{"compound": "beta-mercury tetraborate", "method": "r2SCAN+SOC", "theoretical largest gap near E_F [eV]": 4.212, "theoretical occupied-unoccupied gap [eV]": 2.388}
{"compound": "FeSi-type RuSi", "space_group": "P213", "method": "DFT-LDA", "theoretical largest gap near E_F [eV]": 0.231, "theoretical occupied-unoccupied gap [eV]": 0.231, "experiment": "band gap = 0.26 eV (electrical transport)"}